* CoPdSi2 in No. 4, (001) slab, 4.6 Å thick film: DFT-r2SCAN density of states within about 0.2 eV of the Fermi level 0.486 states/eV per atom
* trigonal tellurium in No. 154, (10-11) slab, 5.3 Å thick film: HSE06+D3(BJ) theoretical band gap 0.0 eV; vs measured: bulk Te (hexagonal, P3121): band gap = 0.33 eV
* zircon-type scandium orthophosphate in No. 141, (110) slab, 7.0 Å thick film: r2SCAN+rVV10 (remark: doubtful: it includes the strain energy of another functional's geometry) surface energy 1.2 J/m²
* WMoSe4 in No. 51, two-dimensional structure, layer count 3: HSE06@PBE ionization energy 5.1 eV
* Sc2BiO4Br, (101)-oriented slab, thickness t ≈ 7 Å (ordered-cell indices): DFT-r2SCAN ionization energy 5.6 eV
* magnesia (MgO) in No. 225, (001) slab, 6.3 Å thick film: HSE06@PBE theoretical band gap 5.1 eV; vs measured: bulk MgO (Fm-3m): band gap = 7.7 eV (approximate)
* lutetium trifluoride (LuF3) in No. 164, (11-20) slab, 5.8 Å thick film: DFT-PBEsol theoretical smallest direct gap 6.482 eV
* face-centered cubic gold, (111) slab, 9.4 Å thick film: DFT-PBE (remark: doubtful: it includes the strain energy of another functional's geometry) surface energy 0.7 J/m²; vs measured: Au (Fm-3m): mean surface energy = 1.41 J/m² (at melting point, in vacuum, zero creep)
* In4NP2As in No. 160, (11-20) slab, 4.1 Å thick film: DFT (LDA) (remark: doubtful: it includes the strain energy of another functional's geometry) surface energy 0.5 J/m²
* Bi4Sb4S6Te5Se in No. 6: DFT (LDA) electron effective mass 0.37 electron masses
* Sc4AlN5 in No. 71, (010) slab, 6.6 Å thick film: HSEsol theoretical smallest direct gap 1.486 eV
* IrCuAl4 in R-3m: DFT-PBE lowest optical phonon at the zone centre (negative if imaginary) 88.37 cm⁻¹
* Mg2Cd2Se3S in Cm: PBE+D3(BJ) (remark: doubtful: it includes the strain energy of another functional's geometry) formation energy -0.9 eV per atom
* AlGaN2 in No. 8, neutral V_Ga defect, -1% biaxial strain in the (11-20) plane, 32-atom supercell: r2SCAN+D4 net spin moment of the cell 3 μB, largest spin moment on one atom 0.493 μB
* HfTiN2 in No. 123, (110) slab, 8.8 Å thick film: DFT-PBEsol work function 2.4 eV
* CrFeB2 in No. 26: DFT-PBEsol volume 8 Å³ per atom
* orthorhombic platinum silicide, Zn_Pt defect, substituted fraction x = 1/16: SCAN density of states within about 0.4 eV of the Fermi level 0.255 states/eV per atom
* AlIn5As6 in Cm, (010) surface, 6.4 Å film: DFT-PBEsol mean distance to the nearest neighbour 2.570 Å, distance between the film's outermost nuclei 4.862 Å, shortest distance between two atoms 2.495 Å
* BaMg2PbSb in No. 25: r2SCAN+rVV10 theoretical band gap 0.0 eV
* ScAlN2, (11-20)-oriented slab, roughly 9 Å in thickness, corresponding to a {110} face of the cubic parent: PW91 electron affinity 2.7 eV
* Ga4Al3As6Sb in No. 119, C_As defect (site 3 of 3), 16.7% C substitution: DFT-PBEsol lattice constant a 3.916 Å, lattice constant c 39.52 Å, mean distance from the doped site to its 4 nearest neighbours 2.122 Å, change in volume per atom -8.551 %
* FeCo2Pt in No. 47: DFT-PBEsol lattice constant a 2.617 Å, lattice constant b 3.511 Å, lattice constant c 5.202 Å, density 12.81 g/cm³, mean distance to the nearest neighbour 2.473 Å, shortest distance between two atoms 2.398 Å
* alpha-copper indium diselenide, (110) slab, 6.1 Å thick film: DFT-PBEsol ionization energy 5.2 eV; vs measured: CuInSe2 (I-42d): ionisation energy = 5.65 eV (single crystal, (011) face, photoelectron spectroscopy)
* SnGe2Se3 in P3m1: DFT-HSE06 (remark: doubtful: the gap is so narrow that the bands may be crossed or inverted) theoretical band gap 0.0 eV
* Ga4Al2N5P in No. 156, neutral V_N defect (site 3 of 5), 36-atom cell, μi = μi(pure element): DFT-PBE (remark: doubtful: it includes the strain energy of another functional's geometry) formation energy 2.9 eV
* Sc2ZnSiO6 in P21/c, neutral Si-on-Zn antisite, 40-atom cell, from the pure elements: DFT-PBEsol formation energy 3.1 eV
* SnSSe in Cm: PET-MAD-S 1.6+D3(BJ) (machine-learned potential) formation energy -0.5 eV per atom
* zirconium silicon telluride (ZrSiTe) in No. 129, neutral Te_i defect, 24-atom cell, μi = μi(pure element): AM05 (remark: doubtful: it includes the strain energy of another functional's geometry) formation energy 4.2 eV
* orthorhombic barium hydride, (100) slab, 16.6 Å thick film: SCAN theoretical smallest direct gap 3.502 eV
* tetragonal chromium monoboride, (110) slab, 5.1 Å thick film: DFT (LDA) work function 5.3 eV; vs measured: CrB (Cmcm): work function = 3.03 eV (298 K)
* 3R-MoSe2 in R3m, sheet, 1 layer: WC electron affinity 3.7 eV
* RhPt in No. 123: RPBE density of states within about 0.2 eV of the Fermi level 1.699 states/eV per atom, mean Fermi velocity 4.282 10⁵ m/s